Comparing methods with experiment: Curie temperature

CoMnO3 (R-3)
- calculated, r2SCAN+U fit to orders, Monte Carlo: 213 K
- lab: 119 °C, or 392 K (ilmenite)
- lab: 391 K

Rb2CrCl4 (Cmce)
- calculated, r2SCAN+rVV10 fit to orders, Monte Carlo: 207 K
- lab: 52.4 K (orthorhombically distorted K2NiF4 type)

double perovskite Y2CoMnO6
- calculated, r2SCAN+U: 129 K
- lab: 75 K (roughly, by magnetic measurements, on a polycrystal)

Y2Mn2O7 (Fd-3m)
- calculated, r2SCAN+U: 56 K
- lab: 15 K (pyrochlore, atypical ferromagnet, long-range order uncertain, DC susceptibility)